First-principles data

As measured, Fe5Y (P6/mmm) has a volume of 13.90 Å³/atom (diffraction). r²SCAN gives Fe₅Y [F4̄3m, #216] a cell volume per atom of 14.4 A^3/atom.
In the lab, NaGaH4 (Cmcm) shows a volume of 13.32 Å³/atom (diffraction). r2SCANh predicts that sodium gallium hydride [Cmcm, #63] has a cell volume per atom of 13.0 A^3/atom.
r²SCAN gives NbYTlO₂ [P3, #143] a cell volume per atom of 18.0 A^3/atom.
r²SCAN gives ZnSr₂I₆ [P1̄, #2] a cell volume per atom of 46.0 A^3/atom.